First-principles data

Calculations on epsilon-indium monoselenide (-2.4% biaxial strain in the (0001) plane, other dimensions held) with DFT (LDA) (remark: without LO-TO splitting) yield a maximum zone-center phonon frequency (no LO-TO splitting) of 242 1/cm. When unstrained InSe (P-6m2) is measured, the highest zone-centre phonon is 226 cm⁻¹ (Raman scattering).
Calculations on InGa3Al2N6 (space group P-4m2) (-2.25% biaxial strain in the (110) plane) with PET-OMat-S (machine-learned potential) (remark: without LO-TO splitting) yield a maximum zone-center phonon frequency (no LO-TO splitting) of 764 1/cm.
Calculations on LaB3O6 (space group C2) with MACE-MPA-0 (machine-learned potential) (remark: without LO-TO splitting) yield a maximum zone-center phonon frequency (no LO-TO splitting) of 1380 1/cm.
With DFT-PBEsol, we obtain for TiNiSi4 (space group P4/mmm) (remark: without LO-TO splitting) a maximum zone-center phonon frequency (no LO-TO splitting) of 395 1/cm.
Calculations on ordered Ta0.5Nb0.5P (space group Imm2) (+1.2% biaxial strain in the (010) plane) with SevenNet-0 (machine-learned potential) (remark: without LO-TO splitting) yield a maximum zone-center phonon frequency (no LO-TO splitting) of 312 1/cm.
Calculations on rock-salt titanium carbide (space group Fm-3m) (+3% biaxial strain in the (111) plane) with DFT-PBE (remark: without LO-TO splitting) yield a maximum zone-center phonon frequency (no LO-TO splitting) of 482 1/cm.
With RPBE, we obtain for CuAl3 (space group C2/m) (remark: without LO-TO splitting) a maximum zone-center phonon frequency (no LO-TO splitting) of 349 1/cm.
With MACE-MPA-0 (machine-learned potential), we obtain for ScInBi2O6 (space group R3) (remark: without LO-TO splitting) a maximum zone-center phonon frequency (no LO-TO splitting) of 576 1/cm.
With PET-OMAD-S (machine-learned potential), we obtain for Ta3Al5 (space group Pmmm) (remark: without LO-TO splitting) a maximum zone-center phonon frequency (no LO-TO splitting) of 357 1/cm.
Calculations on ordered CuSn0.5Si0.25Ge0.25O3 (space group R3) with MACE-MPA-0 (machine-learned potential) (remark: without LO-TO splitting) yield a maximum zone-center phonon frequency (no LO-TO splitting) of 648 1/cm.
With DFT-PBE, we obtain for HfC (space group Fm-3m) (on the lattice of TaC) (remark: without LO-TO splitting) a maximum zone-center phonon frequency (no LO-TO splitting) of 531 1/cm.
Calculations on a sheet of Sb2S3 (+1% biaxial strain in its plane) with PET-OMat-S (machine-learned potential) (remark: without LO-TO splitting) yield a maximum zone-center phonon frequency (no LO-TO splitting) of 269 1/cm.
Calculations on ordered CdSe0.5Te0.5 (space group P3m1) (+2.25% biaxial strain in the (0001) plane) with bond-order (force field) (remark: without LO-TO splitting) yield a maximum zone-center phonon frequency (no LO-TO splitting) of 208 1/cm.
With PBE+D3(BJ), we obtain for AuBiAsI (space group R3m) (on the lattice of AuBiAsBr) (remark: without LO-TO splitting) a maximum zone-center phonon frequency (no LO-TO splitting) of 279 1/cm.
Calculations on ordered Mg0.5Zn0.5O (space group R3m) (-2.25% biaxial strain in the (10-10) plane, other dimensions held) with PET-OMAD-S (machine-learned potential) (remark: without LO-TO splitting) yield a maximum zone-center phonon frequency (no LO-TO splitting) of 573 1/cm.
Calculations on CoPtAl2 (space group P4/mmm) with DFT-PBEsol (remark: without LO-TO splitting) yield a maximum zone-center phonon frequency (no LO-TO splitting) of 416 1/cm.